{"compound": "Li2HgBr4", "space_group": "P-42m, #111", "system": "neutral lithium vacancy defect (VLi), 28-atom simulation cell", "method": "DFT-HSE06", "computed widest band gap in the vicinity of the Fermi level [eV]": 2.835, "computed electronic gap between occupied and empty levels [eV]": 0.038, "total spin moment m_s of the cell [Bohr magnetons]": 1, "largest atomic spin magnetic moment [Bohr magnetons]": 0.175}
{"compound": "Sr2P2O7", "space_group": "C2/m", "method": "SCAN", "computed widest band gap in the vicinity of the Fermi level [eV]": 5.455, "computed electronic gap between occupied and empty levels [eV]": 5.455}
{"compound": "Sc3CrS6", "space_group": "R-3", "system": "Br substituting for S, 4.17% Br", "method": "DFT-HSE06", "remark": "doubtful", "computed widest band gap in the vicinity of the Fermi level [eV]": 0.927}
{"compound": "ScIn4N5", "space_group": "Cm, #8", "system": "tin incorporated on the indium sublattice (SnIn) (site 4 of 4), site fraction 1/12", "method": "SCAN+rVV10", "computed widest band gap in the vicinity of the Fermi level [eV]": 0.692, "computed electronic gap between occupied and empty levels [eV]": 0.000}
{"compound": "Zr2SnSiTe2", "space_group": "P-4m2, #115", "system": "neutral tellurium vacancy defect (VTe), 24-atom simulation cell", "method": "revM06", "remark": "doubtful", "computed widest band gap in the vicinity of the Fermi level [eV]": 1.199, "computed electronic gap between occupied and empty levels [eV]": 1.199}
{"compound": "InGa3TeSe3", "space_group": "P1, #1", "system": "aluminum incorporated on the gallium sublattice (AlGa) (next to 1 Ga, 2 Se and 1 Te), site fraction 1/12", "method": "DD-r2SCANH", "computed widest band gap in the vicinity of the Fermi level [eV]": 1.669, "computed electronic gap between occupied and empty levels [eV]": 1.669}
{"compound": "M-YNbO4", "system": "nickel incorporated on the niobium sublattice (NiNb), site fraction 1/4", "method": "DD-RSH-CAM", "remark": "doubtful", "computed widest band gap in the vicinity of the Fermi level [eV]": 2.767, "expt.": "undoped YNbO4 (C2/c): band gap = 4.4 eV (transmittance)"}
{"compound": "hexagonal InGaO3", "system": "lead incorporated on the indium sublattice (PbIn), doped with 25% lead", "method": "vdW-DF3-opt1", "computed widest band gap in the vicinity of the Fermi level [eV]": 0.354, "computed electronic gap between occupied and empty levels [eV]": 0.000, "expt.": "undoped InGaO3 (β-Ga2O3 type, C2/m): band gap = 3.3 eV (approximate)"}
{"compound": "cubic BaSnO3", "space_group": "Pm-3m, #221", "system": "silicon incorporated on the tin sublattice (SiSn), doped with 25% silicon", "method": "LDA (VWN)", "computed widest band gap in the vicinity of the Fermi level [eV]": 0.585, "computed electronic gap between occupied and empty levels [eV]": 0.585, "expt.": "BaSnO3 (cubic perovskite, Pm-3m): band gap = 2.99 eV (single crystal, 298 K, indirect, melt-grown, undoped, optical absorption)"}
{"compound": "SrPbSn2O6", "space_group": "Imm2", "system": "neutral O vacancy (site 2 of 3), 30-atom cell", "method": "DFT-HSE06", "computed widest band gap in the vicinity of the Fermi level [eV]": 1.733, "computed electronic gap between occupied and empty levels [eV]": 1.733}
{"compound": "AlB4N5", "space_group": "Imm2, #44", "method": "DFT-PBEsol", "computed widest band gap in the vicinity of the Fermi level [eV]": 3.112, "computed electronic gap between occupied and empty levels [eV]": 3.112}
{"compound": "InGa7TeSe7", "space_group": "P3m1, #156", "system": "neutral selenium vacancy defect (VSe) (site 6 of 7), 48-atom simulation cell", "method": "r2SCAN-L", "computed widest band gap in the vicinity of the Fermi level [eV]": 0.284, "computed electronic gap between occupied and empty levels [eV]": 0.284}
{"compound": "CsIn5S8", "space_group": "C2/m, #12", "system": "chlorine incorporated on the sulfur sublattice (ClS) (site 3 of 4), doped with 12.5% chlorine", "method": "N12", "computed widest band gap in the vicinity of the Fermi level [eV]": 1.174, "computed electronic gap between occupied and empty levels [eV]": 0.000}
{"compound": "orthorhombic perovskite KNbO3", "method": "DFT-HSE06", "computed widest band gap in the vicinity of the Fermi level [eV]": 3.418, "computed electronic gap between occupied and empty levels [eV]": 3.418}
{"compound": "Cs3KS2", "space_group": "P-4m2, #115", "system": "selenium incorporated on the sulfur sublattice (SeS), site fraction 1/8", "method": "HISS", "computed widest band gap in the vicinity of the Fermi level [eV]": 3.091, "computed electronic gap between occupied and empty levels [eV]": 3.091}
{"compound": "LaScGeO5", "space_group": "C2/c, #15", "method": "DD-r2SCANH", "computed widest band gap in the vicinity of the Fermi level [eV]": 6.898, "computed electronic gap between occupied and empty levels [eV]": 6.898}